Crystal & Symmetry & experiment & Method & Volume per atom [Å³/atom] \\
\hline
NbO & Pm-3m & volume = 12.44 Å³/atom (diffraction) & r²SCAN & 12.5 \\